Computed values

Crystal & Symmetry & Case & Method & Remark & Mean atomic volume [Å³/atom] & experiment \\
\hline
In$_5$BNAs$_5$ & Cm & - & r2SCAN & - & 23.6 & - \\
Cu2InBSe4 & Ama2 & - & r2SCAN & - & 20.7 & - \\
CuRbCs$_4$O$_2$Se & P4/mmm & - & HSE06 & - & 35.7 & - \\
β-magnesium pyrovanadate & - & uniaxially strained by +1% along [010] & r2SCAN+rVV10 & - & 12.0 & unstrained Mg2V2O7 (P-1): volume 12.13 Å³/atom (diffraction) \\
Al$_3$Ni$_4$W & I4/mmm & - & r2SCAN & - & 12.3 & - \\
TiMoPtSi3 & Amm2 & +1.2% uniaxial strain along [001] & PBEsol & - & 14.4 & - \\
AlGa$_4$InAs$_6$ & Pmm2 & - & HSE06 & - & 23.7 & - \\
In$_2$Sb$_2$Se$_3$Te$_3$ & P2/m & - & rVV10 & - & 30.2 & - \\
SrBaF$_2$ & R$\bar{3}$m & - & PET-MAD-S 1.6 (machine-learned potential) & - & 28.4 & - \\
GaZnNO & Pca2$_1$ & - & PET-OMat-S (machine-learned potential) & - & 12.1 & - \\
Lu2Mn2O3Se2 & I4/mmm & - & r2SCAN & not the ground state; doubtful & 16.4 & - \\
Al$_6$Au$_5$Ag$_3$ & Amm2 & at 5 GPa & SevenNet-l3i5 (machine-learned potential) & - & 16.3 & - \\
CuCo$_9$WNb & R3m & - & r2SCAN & - & 11.5 & - \\
WCr2PtC & P4/mmm & +0.5% biaxial strain in the (001) plane & r2SCAN+rVV10 & - & 12.7 & - \\
Ni$_4$CoY$_2$Si$_3$ & P$\bar{4}$m2 & at 6 GPa & PET-OMat-S (machine-learned potential) & - & 14.2 & - \\
In$_5$BN$_5$Sb & Cm & - & r2SCAN & doubtful: the cells may differ in a second way, such as a distortion that only some of them made, so their differences needn't come from the stated change & 16.1 & - \\
CaSrBa$_2$Li$_4$P$_4$ & C2/m & - & r2SCAN & - & 23.0 & - \\
Pb3SeSI2 & Cm & - & HSE06 & - & 37.0 & - \\
wolframite-type scandium tantalate & - & uniaxially strained by +1.2% along [010] & HSE06 & - & 11.7 & - \\
InNb$_2$Ti & P4$_2$/mmc & - & vdW-DF3-opt1 & - & 18.1 & - \\
Zn$_4$HgS$_2$Se$_3$ & R3m & -0.8% biaxial strain parallel to (10$\bar{1}$0) & SevenNet-l3i5 (machine-learned potential) & - & 23.4 & - \\
BiGaPt$_2$Hf$_2$ & Fdd2 & - & PET-OMat-S (machine-learned potential) & - & 21.4 & - \\
In4AlN4As & R3m & - & PET-OMat-S (machine-learned potential) & - & 17.0 & - \\
CuSrTeF & P4/nmm & - & mBEEF & - & 21.0 & - \\
InTa$_4$C$_2$As & P$\bar{6}$m2 & - & PET-OMat-S (machine-learned potential) & - & 15.2 & - \\
C16H24F4CuN2 & C2 & - & r2SCAN+D3(BJ) & - & 8.5 & - \\
Ni$_5$CoSi$_6$ & Pmm2 & - & r2SCAN & - & 11.2 & - \\
cadmium polonide (CdPo) & F$\bar{4}$3m & - & PET-MAD-S 1.6 (machine-learned potential) & - & 38.0 & volume 37.01 Å³/atom (diffraction) \\
AlAgF6 & R-3 & -2% uniaxial strain along [0001] & PET-OMAD-S (machine-learned potential) & - & 12.1 & - \\
LaCaSe$_2$ & P4/mmm & - & LDA & - & 25.9 & - \\
Ti$_2$SrPbO$_6$ & P4/mmm & at 2 GPa & PBEsol & - & 11.8 & - \\
O1-NiO2 & P-3m1 & - & optB86b-vdW & doubtful: it relaxed to a cell whose proportions differ from the given one's by over 8% & 9.8 & - \\